Computed values

Experimentally, unstrained NiSi (Pnma) has a volume of 12.10 Å³/atom (diffraction). At the DFT (PBEsol) level, orthorhombic NiSi in Pnma (+3% equibiaxial strain in (001)) shows a volume of 12.1 Å³/atom.

At the hybrid DFT (HSE06) level, Ag2HgSnS4 in I-42m (-0.5% uniaxial strain along [001]) shows a volume of 24.9 Å³/atom.

According to PET-MAD-S 1.6 (machine-learned potential), orthorhombic PdKCsCl4 in Pmmm (-3% equibiaxial strain in (001)) has a volume of 31.8 Å³/atom.

According to rev-vdW-DF2, rhombohedral Li4NCl in R-3m (+1% equibiaxial strain in (0001)) has a volume of 13.1 Å³/atom.

At the PET-OMat-S+D3(BJ) (machine-learned potential) level, tetragonal AgBS2 in I-42d (-3% equibiaxial strain in (001)) shows a volume of 15.4 Å³/atom.

At the TM level, TiNbWAg in Pmmm shows a volume of 16.6 Å³/atom.

According to DFT (PBEsol), tetragonal CaSiAs2 in I-42d has a volume of 23.4 Å³/atom.

According to vdW-DF3-opt1, rhombohedral HfSeH2 in R-3m (-3% equibiaxial strain in (0001)) has a volume of 12.0 Å³/atom.

According to DFT (PBEsol), orthorhombic Al2InPAs2 in Imm2 (at 4 GPa) has a volume of 22.4 Å³/atom.

According to hybrid DFT (HSE06), triclinic Ga2CaS3Se in P1 has a volume of 24.9 Å³/atom.

At the BEEF-vdW level, trigonal Ti3S2Se4 in P3m1 (-1% equibiaxial strain in (0001)) shows a volume of 22.7 Å³/atom.

At the DFT (r2SCAN) level, trigonal CaAs2O6 in P-31m shows a volume of 11.5 Å³/atom.

Measurements on LiH (Fm-3m) find a volume of 8.16 Å³/atom (diffraction). At the DFT (PBEsol) level, NaCl-type LiH shows a volume of 7.9 Å³/atom.

According to HISS, TaW2C2 in C2/m has a volume of 11.7 Å³/atom.

According to rVV10, tetragonal WAg2S4 in I-42m has a volume of 24.7 Å³/atom.

According to DFT (PBEsol), trigonal ordered In2.5Ga0.5P2Bi in P3m1 has a volume of 28.2 Å³/atom.

When unstrained PdTe (P63/mmc) is measured, the volume is 21.17 Å³/atom (diffraction). At the r2SCAN+SOC level, kotulskite (PdTe) (uniaxial [0001] strain of -0.75%) shows a volume of 21.7 Å³/atom.

At the PET-OMAD-S (machine-learned potential) level, tetragonal ordered InP0.2As0.8 in I-4 shows a volume of 27.7 Å³/atom.

Experimentally, unstrained BaS2 (C2/c) has a volume of 29.04 Å³/atom (diffraction). According to DFT (r2SCAN), tetragonal BaS2 in I4/mcm (+0.5% equibiaxial strain in (001)) has a volume of 27.9 Å³/atom.

At the PBEsol+D3(BJ) level, SrSnSeO6 in P312 shows a volume of 13.7 Å³/atom.

At the DFT-LDA level, monoclinic Zn3Mg3GeSe8 in C2/m shows a volume of 20.1 Å³/atom.

At the MACE-MPA-0 (machine-learned potential) level, rhombohedral Sc4Pb3O9 in R-3 shows a volume of 14.2 Å³/atom.

As measured, unstrained NbCuO3 (C2/m) has a volume of 13.54 Å³/atom (diffraction). At the DFT (PBEsol) level, monoclinic NbCuO3 in C2/m (+1.6% equibiaxial strain in (001)) shows a volume of 14.2 Å³/atom.

In experiments on Ba2In2O5 (Ima2), the volume is 16.97 Å³/atom (diffraction). According to hybrid DFT (HSE06), Ba2In2O5 in P4/mmm has a volume of 16.4 Å³/atom.

As measured, Bi2Te3 (R-3m) at ambient pressure has a volume of 33.87 Å³/atom (diffraction). According to PET-OMAD-S+D3(BJ) (machine-learned potential), rhombohedral Bi2Te3 (at 6 GPa) has a volume of 28.5 Å³/atom.

At the hybrid DFT (HSE06) level, tetragonal AgPdSr2 in P4/mmm shows a volume of 28.6 Å³/atom.

When unstrained GeS (Pnma) is measured, the volume is 20.54 Å³/atom (diffraction). According to DFT-LDA, orthorhombic GeS (uniaxial [001] strain of +1.6%) (remark: doubtful: it relaxed to a cell whose proportions differ from the given one's by over 8%) has a volume of 19.2 Å³/atom.

According to PET-OMAD-S+D3(BJ) (machine-learned potential), tetragonal ordered AlP0.5Sb0.5 in I-42d has a volume of 23.6 Å³/atom.

At the vdW-DF-C09 level, rhombohedral RhNi3Ta2 in R-3m shows a volume of 13.2 Å³/atom.

At the DFT-LDA level, cubic AlCaF6 in Fm-3m (uniaxial [111] strain of +1.5%) shows a volume of 15.6 Å³/atom.

According to hybrid DFT (HSE06), ThCr2Si2-type Co2SrSi2 in I4/mmm has a volume of 16.3 Å³/atom.

According to Stillinger-Weber (force field), Hg2Zn5S4Se3 in R3m has a volume of 22.5 Å³/atom.